{"compound": "Co4GeTi", "space_group": "P-6m2, hexagonal", "system": "at a pressure of 5 GPa", "method": "LDA", "density of electronic states g(E) within roughly 0.2 eV on either side of the Fermi level [states/eV per atom]": 1.061}
{"compound": "ScGa2Al2N5", "space_group": "C2/m, monoclinic", "method": "LDA", "formation energy per atom [eV per atom]": -1.24}
{"compound": "In2GaAs3", "space_group": "I-4m2", "system": "+1.2% biaxial strain in the (001) plane", "method": "PBEsol", "atomic volume [A^3/atom]": 26.6}
{"compound": "SiAl2", "space_group": "P6222", "method": "PBEsol", "density of electronic states g(E) within roughly 0.2 eV on either side of the Fermi level [states/eV per atom]": 0.412}
{"compound": "wurtzite AlP", "space_group": "P63mc", "method": "LDA", "Hill shear modulus [GPa]": 45.30, "aggregate Young's modulus Y (VRH) [GPa]": 116.3, "C11 [GPa]": 156.7, "C12 [GPa]": 63.19, "C13 [GPa]": 47.27}
{"compound": "VCrO2F2", "space_group": "C2/c, monoclinic", "method": "PBE+U", "magnetic moment [μB/atom]": 0.83}
{"compound": "NbWGe2Si2", "space_group": "Cm, monoclinic", "system": "(001) in-plane biaxial strain of -2%", "method": "SevenNet-l3i5 (machine-learned potential)", "strain energy per atom [meV/atom]": 11.40, "average in-plane stress (tensile positive) [GPa]": -6.295}
{"compound": "ordered Ga0.6Al0.4N", "space_group": "R3m, rhombohedral", "method": "r2SCAN+rVV10", "calculated lowest direct bandgap [eV]": 2.751, "measured": "Ga0.6Al0.4N (alloy, wurtzite, P63mc): band gap 4.22 eV (film, 295 K, optical transmission)"}
{"compound": "Zn3GaN", "space_group": "Pm-3m, cubic", "method": "PBEsol", "density of electronic states g(E) within roughly 0.2 eV on either side of the Fermi level [states/eV per atom]": 0.483}
{"compound": "Bi8Se9", "space_group": "R-3m, rhombohedral", "method": "SevenNet-l3i5+D3(BJ) (machine-learned potential)", "minimum optical phonon frequency ω_min at the Γ point (imaginary modes negative) [cm^-1]": 15.16}
{"compound": "SnCd2S3", "space_group": "I4/mmm, tetragonal", "method": "PET-OMAD-S (machine-learned potential)", "Hill shear modulus [GPa]": 30.25, "aggregate Young's modulus Y (VRH) [GPa]": 79.40, "C11 [GPa]": 104.0, "C12 [GPa]": 60.52, "C13 [GPa]": 42.46, "C33 [GPa]": 136.7}
{"compound": "LaScO3", "space_group": "P3m1, trigonal", "system": "with the lattice vectors of LaYO3", "method": "GW (G0W0 from PBE)", "calculated lowest direct bandgap [eV]": 5.369, "measured": "unstrained LaScO3 (Pnma): band gap 6.0 eV (onset of optical conductivity)"}
{"compound": "HfVO4", "space_group": "Cmmm, orthorhombic", "method": "PBEsol", "maximum first-shell bond length around vanadium [Å]": 1.961}
{"compound": "BiSbS3", "system": "atomically thin sheet", "method": "revTPSS", "electron affinity [eV]": 5.02}
{"compound": "ordered Cd0.5Zn0.5S", "space_group": "P-4m2, tetragonal", "system": "(001) in-plane biaxial strain of -4.5%", "method": "HSE06", "calculated band gap [eV]": 2.07}
{"compound": "CoCu3", "space_group": "P-6m2, hexagonal", "method": "EAM (force field)", "C44 [GPa]": 37.46, "ν_VRH": 0.334, "longitudinal sound velocity vl (polycrystalline) [km s⁻¹]": 4.865, "vt (polycrystal) [km s⁻¹]": 2.429, "elastic Debye temperature θD [K]": 356.9}
{"compound": "ordered ZnSe0.5Te0.5", "space_group": "Pm, monoclinic", "method": "PBEsol", "E_rel (reference: Pm ordering, 56% unlike pairs) [meV/atom]": 4.870}
{"compound": "Ag2Cu3", "space_group": "R-3m", "system": "+1.12% shear strain between [1-100] and [0001]", "method": "TPSS", "density of electronic states g(E) within roughly 0.2 eV on either side of the Fermi level [states/eV per atom]": 0.285}
{"compound": "hcp Co", "space_group": "P63/mmc", "method": "AM05", "minimum optical phonon frequency ω_min at the Γ point (imaginary modes negative) [cm^-1]": 165.8}
{"compound": "ZrHfMn", "space_group": "Imma", "method": "r2SCAN+rVV10", "density of electronic states g(E) within roughly 0.2 eV on either side of the Fermi level [states/eV per atom]": 0.878}
{"compound": "Al2O3", "space_group": "R-3", "system": "+3% shear strain between [1-100] and [0001]", "method": "PBEsol", "calculated band gap [eV]": 5.68, "measured": "unstrained Al2O3 (phase not stated): band gap 8.8 eV"}
{"compound": "LiBiZrTiO6", "space_group": "Cm, monoclinic", "method": "r2SCAN", "formation energy per atom [eV per atom]": -2.68}
{"compound": "Cd2PI", "space_group": "R3m, rhombohedral", "system": "(0001) in-plane biaxial strain of +1.5%", "method": "PBEsol", "minimum optical phonon frequency ω_min at the Γ point (imaginary modes negative) [cm^-1]": 33.62}
{"compound": "GdPtHgZn", "space_group": "F-43m", "method": "PBE", "magnetic moment [μB/atom]": 1.78}
{"compound": "ordered Zr0.5Ti0.5N", "space_group": "P4/mmm, tetragonal", "method": "PW91", "density of electronic states g(E) within roughly 0.2 eV on either side of the Fermi level [states/eV per atom]": 0.410, "mean magnitude of the group velocity on the Fermi surface [10⁵ m/s]": 7.378}
{"compound": "hexagonal K3Sb", "method": "PBEsol", "remark": "without LO-TO splitting", "top zone-centre optical mode [cm^-1]": 133}
{"compound": "HfTiSi2O8", "space_group": "I-4m2, tetragonal", "system": "biaxially strained by +2.4% in the (001) plane, cell otherwise fixed", "method": "PET-OMat-S (machine-learned potential)", "strain energy per atom [meV/atom]": 15.89, "average in-plane stress (tensile positive) [GPa]": 9.242}
{"compound": "BaMn2As2", "space_group": "I4/mmm, tetragonal", "system": "ferromagnetic (110) sheets with alternating magnetization", "method": "PBE", "calculated band gap [eV]": 0.00, "measured": "BaMn2As2 (I4/mmm): band gap 0.86 eV (single crystal, infrared transmission)"}
{"compound": "NaSb2NbO6", "space_group": "P4mm", "system": "at 2 GPa", "method": "r2SCAN+rVV10", "effective mass of electrons [m₀]": 0.57}
{"compound": "β-Ge3N4", "system": "(0001) in-plane biaxial strain of -1.2%", "method": "PET-OMat-S (machine-learned potential)", "strain energy per atom [meV/atom]": 4.524, "average in-plane stress (tensile positive) [GPa]": -4.821}
{"compound": "PdAgCuIn", "space_group": "P3m1, trigonal", "method": "PBEsol", "a-axis lattice constant [Å]": 2.977, "c-axis length [Å]": 8.442, "crystal density [g/cm3]": 10.06, "mean nearest-neighbor separation [Å]": 2.682}
{"compound": "BaSeO4", "space_group": "F-43m, cubic", "method": "SevenNet-0 (machine-learned potential)", "atomic volume [A^3/atom]": 18.9, "measured": "BaSeO4 (Pnma): volume 15.65 Å³/atom (diffraction)"}